First-principles data

DFT (r2SCAN) gives Cs8ZrMo6O24 (C2/m) an electron effective mass for density of states calculations of 13 m0, an effective density of states for electrons at room temperature of 1.1e+21 per cm³, an energy separation between the two lowest conduction bands of 0.01 eV, an effective hole mass for density of states calculations of 13 m0, an effective density of states in the valence band at room temperature of 1.1e+21 per cm³ and a valence-band separation Ev1 − Ev2 of 0.06 eV. DFT (r2SCAN) predicts that Sc2ZrRu5B2 (P4/mbm) has a Zr quadrupolar coupling magnitude of 18.0 MHz, a highest pure quadrupole resonance frequency of zirconium of 5.39 MHz, an EFG Vzz (B) of 0.05 ×10²¹ V/m², a ηQ(B) of 0.56, a B quadrupolar coupling magnitude of 0.050 MHz and a highest pure quadrupole resonance frequency of boron of 0.026 MHz. DFT (r2SCAN) gives Ta2Pd9Ga (P4/mmm) an imaginary part of the interband dielectric function at 3 eV of 23 and an imaginary part of the interband dielectric function at 5 eV of 7.6. DFT (r2SCAN) gives TbCo9Si2 (I41/amd) a nearest-neighbour Co–Co distance of 2.32 Å, a minimum cobalt–silicon bond distance d_min of 2.35 Å and a minimum terbium–cobalt bond distance d_min of 3.04 Å. DFT (r2SCAN) predicts that LaCoGe (Pnma) has an average volume per atom of 19.7 Å^3/atom. Experimentally, LaCoGe (P4/nmm) has a volume of 20.60 Å³/atom (diffraction). hybrid DFT (HSE06) gives AgCuF3 (C2/m) a calculated Eg^dir of 3.22 eV. DFT (r2SCAN) gives MgSnF6 (R-3) a shear modulus μ of 30.9 GPa, a Young's modulus E of 63.0 GPa, a ν of 0.02, a ρ of 3.99 g/cc, a K of 16.7 GPa and a universal anisotropy index (5G_V/GR + KV/KR − 6) of 3.5. r2SCAN+rVV10 gives RbAgMg2Br6 (C2/c) an average volume per atom of 33.3 Å^3/atom. DFT (r2SCAN) gives CaMg9Al3 (C2/m) a resistivity–mean free path product along the worst axis of 17.9 ×10⁻¹⁶ Ω m². hybrid DFT (HSE06) gives NaMnBr4 (C2/c) a calculated VBM–CBM gap of 1.55 eV. DFT (r2SCAN) predicts that YRhPt (Imma) has a 450 nm reflectance of 61 %, a 550 nm reflectance of 61 %, a 633 nm reflectance of 61 % and a 650 nm reflectance of 61 %. r2SCAN+rVV10 gives Tl2CrU2S6 (C2/m) a number of 6s electrons per thallium atom in filled states of 1.9, an occupied Tl 6s band centre relative to EF of -5.45 eV, a number of 6p electrons per thallium atom in filled states of 0.9, a number of 3d electrons per chromium atom in filled states of 4.6, an occupied Cr 3d band centre relative to EF of -3.14 eV and a number of 6d electrons per uranium atom in filled states of 2.2. r2SCAN+rVV10 predicts that MgTlSb (Pnma) has an E_hull of 0.0 meV atom⁻¹, a cohesive energy (E_coh) of 2.63 eV per atom, a ρ of 6.87 g/cc and a spin-orbit-corrected formation energy per atom of -0.281 eV per atom. DFT (r2SCAN) gives SrRhGa4 (Cmcm) a density of electronic states at εF of 0.39 per eV per atom. DFT (r2SCAN) gives La3CuGa3Ge2 (P-62m) an avg. Bader vol. (La) of 22.9 Å3, an avg. Bader vol. (Cu) of 17.1 Å3, an avg. Bader vol. (Ga) of 21.3 Å3 and an avg. Bader vol. (Ge) of 26.8 Å3. DFT (r2SCAN) gives Ni2Pt6B (Fm-3m) a minimum platinum–boron bond distance d_min of 2.06 Å and a minimum nickel–platinum bond distance d_min of 2.82 Å. r2SCAN+rVV10 gives Ta4Pd3Se16 (C2/m) a number of 4d electrons per palladium atom in filled states of 8.8, an occupied Pd 4d band centre relative to EF of -4.08 eV, a number of 5d electrons per tantalum atom in filled states of 3.7, a number of 4p electrons per selenium atom in filled states of 4.3 and an occupied Se 4p band centre relative to EF of -3.45 eV. DFT (r2SCAN) predicts that Sr2Fe2P2N (C2/m) has an asymptotic Curie temperature of -1520 K. DFT (r2SCAN) gives Mg4Au5Ge (P4/mmm) an imaginary part of the interband dielectric function at 3 eV of 5.9 and an imaginary part of the interband dielectric function at 5 eV of 3.7. r2SCAN+rVV10 predicts that Tl5Te2Cl (I4/mcm) has an electron effective mass for density of states calculations of 0.29 m0, an effective density of states for electrons at room temperature of 3.9e+18 per cm³, an energy separation between the two lowest conduction bands of 0.69 eV, a valence-band hole effective mass of 0.23 m0, an effective hole mass for density of states calculations of 0.22 m0 and an effective density of states in the valence band at room temperature of 2.6e+18 per cm³. DFT (r2SCAN) predicts that PrOs2 (P63/mmc) has an average volume per atom of 19.0 Å^3/atom. Experiment gives PrOs2 (Fd-3m) a volume of 18.75 Å³/atom (diffraction). DFT (r2SCAN) predicts that Na3UPu2S6 (C2/m) has a mh* (∥ b) of 2.3 m0, a hole effective mass along the a axis of 2.5 m0 and an out-of-plane hole effective mass (⊥ ab) of 34 m0. hybrid DFT (HSE06) predicts that RbAg2CrCl8 (P-1) has a calculated Eg^dir of 1.42 eV. DFT (r2SCAN) gives U2Pt2In (P4/mbm) a U 6d PDOS at EF (states/eV/U atom) of 0.59, a U 5f PDOS at EF (states/eV/U atom) of 1.43, a Pt 5d PDOS at EF (states/eV/Pt atom) of 0.16, an In 5s PDOS at EF (states/eV/In atom) of 0.021 and an In 5p PDOS at EF (states/eV/In atom) of 0.36.